DFT results

When Hf1 Y1 Zr1 (space group P3m1) is calculated with BEEF-vdW, the ΔEf is 0.1 eV per atom. We ran DFT (LDA) on Pb1 Sn1 Te3 Tl2 (space group Cm) and found that its cell volume per atom is 32 Å3/atom. When monoclinic CaGe2O5 (uniaxially strained by -3% along [010]) is calculated with r2SCAN+D3(BJ), the min. optical phonon freq. at Γ (imag. as negative) is 85.92 cm-1, the average high-frequency dielectric constant is 3.512 and the orientationally averaged refractive index in the long-wavelength limit is 1.874. We ran SevenNet-0 (machine-learned potential) on Ta2O5 (tantala) (space group C2/m) (biaxial ε∥ = -2%, (100) plane) (remark: doubtful: it relaxed to a cell whose proportions differ from the given one's by over 8%) and found that its cell volume per atom is 18 Å3/atom. Measurements on unstrained Ta2O5 (Pmmm) find a volume of 12.73 Å³/atom (diffraction). We ran PET-OMAD-S (machine-learned potential) on C1 Ge3 Pb3 Sn1 (space group P3m1) and found that its cell volume per atom is 27 Å3/atom. When Cu1 La2 Ni1 (space group Amm2) is calculated with DFT-HSE06, the min. optical phonon freq. at Γ (imag. as negative) is 65.58 cm-1. We ran DFT-r2SCAN on Ga3B4As7 (space group R3m) (remark: doubtful) and found that its conduction-band effective mass is 0.23 m_e. When Au1 Li1 Tl1 Y1 (space group F-43m) is calculated with DFT (LDA), the bulk modulus B0 is 90 GPa. When Al1 As4 In2 Sb1 (space group R3m) is calculated with rev-vdW-DF2, the DOS within ~0.2 eV of EF is 0.148 states/eV per atom. We ran HSE12 on D03 Fe3Ga (remark: doubtful) and found that its cell volume per atom is 14 Å3/atom. In experiments on Fe3Ga (Pm-3m), the volume is 12.67 Å³/atom (diffraction). When Cs1 K3 S2 (space group P-4m2) is calculated with PET-MAD-S 1.6 (machine-learned potential) (remark: without LO-TO splitting), the highest Γ-point phonon frequency is 183 cm-1. We ran DFT-r2SCAN on Ir3 Nb1 (space group Pm-3m) (uniaxially strained by +2% along [111]) and found that its cell volume per atom is 15 Å3/atom. In the lab, unstrained Ir3 Nb1 (Pm-3m) shows a volume of 14.75 Å³/atom (diffraction).